Crystal & Symmetry & System & Theory & Result & lab value \\
\hline
K₄Au₂O & I4/mmm, #139 & - & HSE & magnetic moment per atom 0.0 μB per atom & - \\
MoO₂Cl₂ (molybdenum dioxydichloride) & P4/mbm, #127 & - & GGA-PBE & computed lowest direct bandgap 2.11 eV & - \\
TiFeP & Pnma, #62 & NSP calculation & r²SCAN & compression modulus 231 GPa & - \\
Cs2MgMnF6 & P4/mmm & element: Mn & r²SCAN+U+V & mean Hubbard parameter U from r2SCAN linear-response calculations 4.66 eV; mean linear-response V (metal–ligand, r2SCAN) 1.61 eV & - \\
KNiCl₃ (potassium trichloronickelate(II)) & P6₃cm, #185 & - & r²SCAN+U+rVV10 & max. AM spin splitting 0.04 eV; energy by which the lowest altermagnetic ordering is favored over its best non-AM competitor 0.3 meV per magnetic atom & - \\
Sm₂Bi & I4/mmm, #139 & - & r²SCAN & cell volume per atom 31 Å³ per atom & - \\
BaTe₂ (barium ditelluride) & I4/mcm, #140 & - & GGA-PBE & cell volume per atom 40 Å³ per atom & - \\
LiMg₂AlO₄ & Fmmm, #69 & - & HSE & computed band gap 7.2 eV & - \\
Cu₃ScSe₃ & P-31m, #162 & - & r²SCAN & magnetic moment per atom 0.0 μB per atom & - \\
α-caesium lead iodide & Pm-3m, #221 & - & r²SCAN+rVV10 & Pb s character of the valence band edge 25 % & - \\
Ni₃Pb₂Se₂ shandite & - & compare: mixture & RPBE against the same mixture & RPBE energy relative to the mixture of competing phases 102 meV/atom & - \\
La₂AuRuO₆ & Pnnm, #58 & - & r²SCAN & mass per unit volume 7.35 g cm⁻³; decomposition energy (negative if stable) 137 meV/atom; E_coh 5.68 eV atom⁻¹ & - \\
RbPb₂Br₅ & I4/mcm, #140 & - & HSE & computed band gap 3.8 eV & optical gap = 3.36 eV (tetragonal (NH4)Pb2Br5 type, powder, 300 K, diffuse reflectance UV-Vis) \\
15R-zinc(II) sulfide & - & - & r²SCAN & magnetic moment per atom 0.0 μB per atom & - \\
YbPdGa₂ & Cmcm, #63 & - & r²SCAN & heat of formation -0.8 eV atom⁻¹ & - \\
NaBaVO₄ (sodium barium orthovanadate) & Cc, #9 & - & r²SCAN+rVV10 & heat of formation -2.8 eV atom⁻¹ & - \\